DFT results

compound  space group  system  method  computed band gap [eV]  expt.
ordered Ga$_{0.25}$Al$_{0.75}$N  R3m, rhombohedral  in the unit cell of InAl$_{3}$N$_{4}$  r2SCAN  3.00  Ga0.25Al0.75N (alloy, wurtzite, P63mc): band gap = 5.25 eV (film, 300 K, deep-UV photoluminescence)
Al$_{4}$S$_{4}$TeSe  Cm, monoclinic  (100) biaxial strain, ε = -4.5%  HSEsol  1.03  -
Ca$_{4}$ZnCdAs$_{4}$  Cm, monoclinic  -  HSE06  1.64  -
Cs$_{2}$PtF$_{4}$Cl$_{2}$  I4/mmm, tetragonal  [001] axis strained by +2%, remaining dimensions unchanged  HSE06  3.64  -
AlB$_{4}$N$_{5}$  R3m, rhombohedral  (0001) biaxial strain, ε = +0.5%  LMBJ  4.45  -
Na$_{2}$MgZrSe$_{4}$  P2/m, monoclinic  -  r2SCAN  1.03  -
KNaSe$_{6}$At$_{2}$  R3, rhombohedral  -  PBE0  2.62  -
bcc SF$_{6}$  -  at 8 GPa  HISS  11.11  -
Sr$_{2}$AuAs  Fm$\bar{3}$m, cubic  -  HSE06  0.80  -
ordered Sc$_{0.25}$Al$_{0.75}$N  R3m, rhombohedral  (0001) biaxial strain, ε = +1.5%  TASK  4.21  -
CuSi$_{2}$  P4/mmm, tetragonal  -  WC  0.00  -
CdZn$_{2}$Te$_{3}$  Cc, monoclinic  -  GLLB-SC  1.68  -
CsYO$_{2}$  R$\bar{3}$m, rhombohedral  -  LDA  2.55  -
SrMg$_{2}$AsSb  P3m1, trigonal  in the unit cell of CaMg$_{2}$AsSb  evGW0@r2SCAN  1.83  -
Na$_{2}$Ga$_{2}$O$_{2}$SSe  Pm, monoclinic  (001) biaxial strain, ε = -2%  optB88-vdW  2.29  -
HfZrMoAu  P4mm, tetragonal  in the unit cell of HfZrMoRh  PBEsol  0.00  -